Formula  Symmetry  System  experiment  Method  Remark  Result
Mn2CoNi  P4/mmm, no. 123  -  -  MACE-MPA-0 (machine-learned potential)  -  E_f -0.05 eV atom⁻¹
CoCuTe4  P21/c  -  -  DFT (PBEsol)  -  mean atomic volume 21.3 A^3/atom
Pb3SnS4  P4/mmm  -  -  SevenNet-0 (machine-learned potential)  -  shear modulus (VRH average) 22.16 GPa; modulus of elasticity (Hill average) 57.92 GPa; elastic stiffness constant C11 78.59 GPa; elastic stiffness constant C12 52.34 GPa; elastic stiffness constant C13 19.27 GPa; elastic stiffness constant C33 110.5 GPa
LiMg2Pt  Fm-3m  +1% biaxial strain in the (001) plane  -  r2SCAN meta-GGA  -  mean density of states in a window of roughly ±0.2 eV centred on E_F 0.353 states/eV per atom; avg. Fermi velocity v_F 8.552 10⁵ m/s; E(ε) − E(0) 0.716 meV atom⁻¹; average in-plane normal stress (+ tensile, − compressive) 0.797 GPa
PbMnCl2I2  -  atomically thin sheet  -  PBEsol+U  -  largest single-site spin moment (m_max) 4.631 μ_B
Na2Cd3Te4  P-43m  at 0.5 GPa  -  PET-OMat-S (machine-learned potential)  -  mean atomic volume 34.9 A^3/atom
AgCu2Al  F-43m, no. 216  -  -  DFT (PBEsol)  -  lowest zone-centre optic mode frequency (negative when imaginary) 136.8 1/cm
defect chalcopyrite ZnGa2S4  I-4  +0.5% uniaxial strain along [100]  -  r2SCAN meta-GGA  -  mean atomic volume 20.9 A^3/atom
La7Fe2Zn  P4/mbm  -  -  DFT (PBE)  -  net magnetization 0.04 Bohr magnetons per atom
GeSi5  Pmma, no. 51  -0.8% uniaxial strain along [010]  -  PET-MAD-S 1.6 (machine-learned potential)  -  mean atomic volume 20.5 A^3/atom
Pb2CGe  P-4m2, no. 115  -  -  revPBE  -  mean atomic volume 26.6 A^3/atom
BaCaTi2O6  Cm, no. 8  on the lattice of BaSrTi2O6  -  DFT (PBEsol)  -  calculated direct gap E_g,dir 2.573 eV
ordered ZnS0.5Te0.5  P3m1, no. 156  -  -  PBE+D3(BJ)  -  mean atomic volume 23.6 A^3/atom
InGa4As5  R3m  -  -  PET-OMat-S (machine-learned potential)  without LO-TO splitting  maximum zone-center phonon frequency (no LO-TO splitting) 255 1/cm
BaZrTe3  P6_3/mmc, no. 194  -  -  DFT (PBE)  -  mean density of states in a window of roughly ±0.2 eV centred on E_F 0.405 states/eV per atom
RuNi3GeSi3  R3, no. 146  -  -  DFT (PBEsol)  -  mean density of states in a window of roughly ±0.2 eV centred on E_F 0.358 states/eV per atom
anticotunnite cesium selenide  -  started as P21/c  -  SevenNet-0 (machine-learned potential)  -  mean atomic volume 46.6 A^3/atom
H4CoO2Cl2  Immm  -  -  HSEsol  -  calculated band gap 4.47 eV
titanium dioxide(B)  -  +1% uniaxial strain along [010]  TiO2 (C2/m): a = 12.179, b = 3.741, c = 6.525 Å (powder, diffraction, on the paper's own axes); unstrained TiO2 (TiO2(B), monoclinic, C2/m): density 3.73 g/cm³  DFT (PBE)  -  unit-cell edge length a 12.24 angstrom; lattice constant b 3.797 angstrom; length of lattice vector c 6.609 angstrom; density ρ 3.610 g cm⁻³; mean nearest-neighbour (NN) spacing 1.869 angstrom; shortest Ti–X distance (X in the first shell) 1.777 angstrom
Sr2HfRuO6  I4/m, no. 87  -2.4% uniaxial strain along [110]  -  DFT (PBE)  -  mean density of states in a window of roughly ±0.2 eV centred on E_F 0.277 states/eV per atom; spin polarization near the Fermi level -98.76 %; largest single-site spin moment (m_max) 1.398 μ_B; E(ε) − E(0) 7.178 meV atom⁻¹; longitudinal stress in uniaxial tension (+) or compression (−) -7.074 GPa
Ba2SrTi3O9  Cmmm, no. 65  at 5 GPa  -  PET-OMat-S (machine-learned potential)  -  mean atomic volume 12.5 A^3/atom
CoNiB2  P4/mmm, no. 123  -  -  PET-OMat-S (machine-learned potential)  -  B_0 288 GPa
RhNi3Al4  P4/mmm, no. 123  -  -  SevenNet-0 (machine-learned potential)  -  shear modulus (VRH average) 34.48 GPa; modulus of elasticity (Hill average) 96.89 GPa; elastic stiffness constant C11 188.0 GPa; elastic stiffness constant C12 156.4 GPa; elastic stiffness constant C13 162.4 GPa; elastic stiffness constant C33 195.6 GPa
La2PN  P4/mmm, no. 123  -  -  PW91  -  calculated band gap 0.00 eV
MnRu2Si  Fm-3m  on the lattice of MnCo2Si  -  SevenNet-l3i5 (machine-learned potential)  -  lowest zone-centre optic mode frequency (negative when imaginary) 254.0 1/cm
BaSrHf2O6  Fm-3m, no. 225  -  -  LDA (VWN)  -  calculated band gap 3.58 eV
MoTe2 (molybdenum ditelluride)  -  atomically thin sheet, +1.6% uniaxial strain in its plane, at right angles to a shortest lattice vector, other dimensions held  -  DFT-LDA  -  CBM depth below vacuum 4.04 eV
ReMo3O12  Pm, no. 6  -  -  r2SCAN+rVV10  -  E_f -1.96 eV atom⁻¹
SnPtTe4  -  atomically thin sheet  -  DFT (PBE)  -  CBM depth below vacuum 4.83 eV
SnSiO4  Cmmm  +0.8% biaxial strain in the (100) plane  -  DFT-LDA  -  calculated band gap 2.29 eV
ScLuO3  C2/m  -  -  mBJ  -  electron band mass 1.71 m_e
ZnZr2  I4/mmm  -  a = 3.3, c = 11.26 Å (MoSi2 type)  DFT-LDA  -  density ρ 7.265 g cm⁻³; mean nearest-neighbour (NN) spacing 2.885 angstrom; unit-cell edge length a 3.020 angstrom; length of lattice vector c 12.42 angstrom; ⟨d⟩ from the Zn site to its 12 NNs 2.930 angstrom